First-principles data

Compound	Space group	System	measured	Theory	Remark	Result
PbCd2Se3	P21/m	-	-	HSE06	-	calculated band gap 0.89 eV
Ce2CuAuO2S2	P21/m	on the lattice of Ce2CuAgO2S2	-	PBEsol	-	mean distance to the nearest neighbour 2.394 Å; mean distance from the Au site to its 6 nearest neighbours 2.698 Å
W2Mo2SeTe7	P3m1	+2% uniaxial strain along [1-100], other dimensions held	-	evGW0@PBEsol	-	calculated band gap 0.82 eV
Cr4AgZnSe8	F-43m	-	-	optPBE-vdW	-	volume 21.9 Å³ per atom
rhombohedral As	-	pressurized to 1 GPa	-	rev-vdW-DF2	-	density of states within about 0.2 eV of the Fermi level 0.065 states/eV per atom
W3MoO12	I4mm	+1% biaxial strain in the (110) plane	-	HSE06	-	lattice constant a 7.478 Å; lattice constant c 8.068 Å; density 6.181 g/cm³; mean distance to the nearest neighbour 1.806 Å; shortest distance from O to its first shell of neighbours 1.695 Å; longest distance from O to its first shell of neighbours 1.898 Å
Hf2AlN	R3m	-	-	r²SCAN	-	formation energy -1.20 eV per atom
ZnO	P63mc	-	ZnO (wurtzite, P63mc): hole mass = 0.59 m_e	r²SCAN	-	hole mass (harmonic mean over directions) 0.535 m_e
Co7In	Fm-3m	-	-	r²SCAN	doubtful: two programs disagree under PBEsol	bulk modulus 173 GPa
C18H12CuS12	P-1	(010) in-plane biaxial strain of +1.5%	-	LDA	-	density of states within about 0.4 eV of the Fermi level 0.137 states/eV per atom
LaAgGa2Al	I-4m2	-	-	PET-OMat-S (machine-learned potential)	-	formation energy -0.51 eV per atom
PbGeSi	P-3m1	(0001) in-plane biaxial strain of +1.2%	-	r²SCAN	-	density of states within about 0.2 eV of the Fermi level 0.470 states/eV per atom; mean in-plane stress, positive in tension 0.534 GPa
CaMg5GaSn	C2/c	-	-	r²SCAN	-	density 2.983 g/cm³; mean distance to the nearest neighbour 2.858 Å; lattice constant a 9.516 Å; lattice constant b 10.50 Å; lattice constant c 8.831 Å; β of the conventional cell 117.9 °
SnS	Fm-3m	on the lattice of GeS	unstrained SnS (orthorhombic (GeS-type, Pnma)): band gap = 1.16 eV (single crystal, 20 K, x-polarised optical absorption)	r²SCAN	-	calculated band gap 0.00 eV
Rh3Au	Cmmm	-	-	LDA	-	calculated band gap 0.00 eV
IrO3	R-3c	-1% biaxial strain in the (11-20) plane	-	MACE-MPA-0 (machine-learned potential)	-	energy relative to the unstrained cell 1.690 meV/atom; mean in-plane stress, positive in tension -2.426 GPa
HfNi7	P-6m2	-	-	r²SCAN	doubtful	shear modulus (Hill average) 62.74 GPa; Young's modulus (Hill average) 170.4 GPa; elastic constant C11 286.5 GPa; elastic constant C12 166.7 GPa; elastic constant C13 144.7 GPa; elastic constant C33 317.8 GPa
Hf2S	P63/mmc	applied [0001]–[11-20] shear of +0.75%	-	r²SCAN+SOC	-	calculated band gap 0.00 eV
CO2	P42/mnm	initial symmetry P42/mnm	CO2 (solid, Pa-3): density = 1564 kg/m³ (194.25 K, solid at equilibrium with its vapour)	HSE06+D3	-	lattice constant c 4.818 Å; density 1.613 g/cm³; mean distance to the nearest neighbour 1.162 Å; shortest distance from C to another atom 1.162 Å
KTiSe2	C2/c	-	-	PBEsol+DMFT	-	largest lasting moment of a d shell in the paramagnet 0.724 μB; largest instantaneous moment of a d shell 1.580 μB
CuAgSbO3	Pc	-	-	HSE06	-	calculated smallest direct gap 2.560 eV
GdAu2Mg	Fm-3m	-	-	HSE06	-	formation energy -0.72 eV per atom
Ir2VAl	Fm-3m	-	-	PBEsol+DMFT	-	largest lasting moment of a d shell in the paramagnet 1.292 μB; largest instantaneous moment of a d shell 2.129 μB; mass enhancement of the quasiparticles 1.701
Ta4IrZn3	Pmmm	-	-	r²SCAN	without LO-TO splitting	highest zone-center phonon 227 cm⁻¹
ramsdellite-type TiO2	-	-	volume = 11.43 Å³/atom (diffraction)	PET-OMat-S (machine-learned potential)	-	volume 11.8 Å³ per atom
Li3NbSeTe3	R3m	-	-	r²SCAN	-	calculated band gap 1.80 eV
Sn2Hg3Se2Te3	Imm2	-	-	MVS	-	density of states within about 0.2 eV of the Fermi level 0.204 states/eV per atom
Au4Ag2Li3	C2/m	-	-	PET-OMat-S (machine-learned potential)	-	shear modulus (Hill average) 22.97 GPa; Young's modulus (Hill average) 62.36 GPa; Poisson's ratio (Hill average) 0.357; longitudinal speed of sound in a polycrystal 3.025 km/s; transverse speed of sound in a polycrystal 1.425 km/s; elastic Debye temperature 186.7 K
Ir8AgAu	P2/m	-	-	BLYP	-	density of states within about 0.2 eV of the Fermi level 0.936 states/eV per atom
BeAg2SiS4	C2	C2 ordering	-	r²SCAN	-	volume 19.4 Å³ per atom
CoPt2Cu2	P-3m1	+2.4% [0001] uniaxial strain, lateral dimensions fixed	-	PBEsol	-	magnetic moment 0.43 μB per atom
MnPt2Co3	C2/m	uniaxial [010] strain of +0.75%	-	HISS	-	density of states within about 0.2 eV of the Fermi level 0.207 states/eV per atom; spin polarisation near the Fermi level -14.51 %; largest spin moment on one atom 4.150 μB